Ba2SrTi3O9 (space group Cmmm), +1% biaxial strain in the (001) plane
functional: DFT (PBEsol)
energy relative to the unstrained cell: 2.555 meV/atom
mean in-plane stress, positive in tension: 3.454 GPa

ordered In2CTe0.5Se0.5 (space group R3m)
functional: DFT (PBEsol)
lattice constant a: 3.904 Å
lattice constant c: 84.32 Å
density: 6.175 g/cm³
mean distance to the nearest neighbour: 2.333 Å

fcc Ca, -1% uniaxial strain parallel to [001]
functional: SevenNet-0 (machine-learned potential)
volume: 42.1 Å³/atom
measured: unstrained Ca (Fm-3m): volume = 43.63 Å³/atom (299 K, diffraction)

TiO (space group Pm-3m)
functional: AM05
volume: 11.0 Å³/atom
measured: TiO (Fm-3m): volume = 9.89 Å³/atom (diffraction)

ordered In0.25Al0.75As0.75Sb0.25 (space group Ima2)
functional: DFT (PBEsol)
volume: 25.7 Å³/atom

GeC (space group Cm), -1.2% uniaxial strain parallel to [010]
functional: DFT (PBEsol)
lattice constant a: 10.13 Å
lattice constant b: 2.901 Å
lattice constant c: 6.906 Å
density: 5.766 g/cm³
mean distance to the nearest neighbour: 1.847 Å
shortest distance from Ge to its first shell of neighbours: 1.928 Å

ordered Mg0.25Zn0.75Te (space group P63mc)
functional: DFT (PBEsol)
calculated band gap: 1.39 eV
measured: Mg0.25Zn0.75Te (alloy, F-43m): band gap = 2.4 eV (UV-vis-NIR transmittance)

GaTlTe2 (space group R-3m)
functional: RPBE
remark: doubtful: it includes the strain energy of another functional's geometry
energy of formation: -0.19 eV/atom